Computed values

- Ti2Fe3Si [P63/mmc]: r²SCAN incompressibility 162 GPa
- Cd4AlPTe4 [Cm]: r2SCAN+rVV10 ρ 5.45 g/cm3, signed distance to the hull of all other phases (positive above) 83 meV atom⁻¹, cohesive energy (E_coh) 2.74 eV atom⁻¹
- Zn2Co3MoS8 [P-43m]: HSE06 calculated smallest direct gap 1.45 eV, calculated band-gap energy (incl. SOC) 1.25 eV
- TiSbTe4 [P3]: r2SCAN+rVV10 volume 30.8 Å³ per atom
- HfCo2Be [Fm-3m]: r²SCAN volume 12.3 Å³ per atom
- HgWI6 [P-1]: r2SCAN+rVV10 calculated VBM–CBM gap 0.69 eV
- CaFeRuO4 [Pmc21]: r2SCAN+U volume 10.8 Å³ per atom
- SrGeIrO6 [P312]: r²SCAN volume 13.4 Å³ per atom
- Zr2FeZn [Fm-3m]: PBEsol shear modulus μ 37 GPa, tensile modulus 101 GPa
- NaMgCd6 [P-6m2]: r²SCAN incompressibility 46 GPa
- BaCaPtAs2 [C2/m]: r²SCAN ΔEf -1.18 eV atom⁻¹
- Ta2VFe4Al [P4/mmm]: r²SCAN volume 13.1 Å³ per atom
- CoRhO3 [R3c], (10-14)-oriented surface, no spin: r²SCAN (remark: may be polar) E_surf 2.15 J m⁻²
- Co2Ni4B [P21/c]: r²SCAN (remark: the magnetic order is undecided) max. atomic moment 2.01 μ_B, saturation magnetisation μ_0M_s 0.77 T, Fermi-level spin polarization magnitude 44 %, energetic preference for ferromagnetism over the lowest-lying alternative ordering 0.0 meV per magnetic atom
- Fe2PdSb6 [Pnnm]: r2SCAN+rVV10 shear modulus μ 59 GPa, tensile modulus 144 GPa
- ScTi4Co3Pd12 [R3m], double counting: fixed, bands: pbesol, kelvin: 600: PBEsol+DMFT at 600 K with a fixed double counting share of the density of states projected onto magnetic ions at the poorer gap edge in dynamical mean-field theory (0 if there is no gap or a wide band sets it) 0.00 %
- La2YCuO5 [C2/m]: r²SCAN ΔEf -3.13 eV atom⁻¹
- AgFeBr4 [P-42c], element: Fe: r2SCAN+U (U by linear response) Eg (r2SCAN+U, own U, V = 0) 1.81 eV
- TiVFe6 [R-3m]: r²SCAN calculated VBM–CBM gap 0.00 eV
- Pd6In5 [Immm]: the RPA on formation and cohesion (on r2SCAN's orbitals) (remark: from fcc In) energy of formation from the elements within the RPA -0.51 eV atom⁻¹
- Heusler Co2FeGe [Fm-3m]: r²SCAN max. atomic moment 3.12 μ_B, saturation magnetisation μ_0M_s 1.51 T, Fermi-level spin polarization magnitude 100 %; vs measured: net moment 1.44 μB/atom
- Sr2MgOsO6 [I4/m]: HSE06 volume 12.2 Å³ per atom
- PtTiF7 [P-1]: r2SCAN+rVV10 ρ 5.19 g/cm3, cohesive energy (E_coh) 4.46 eV atom⁻¹
- ZnScN [Pbcm]: r²SCAN ρ 5.60 g/cm3, signed distance to the hull of all other phases (positive above) 23 meV atom⁻¹, cohesive energy (E_coh) 4.86 eV atom⁻¹, electronic density of states at the Fermi level N(EF) 0.09 per eV per atom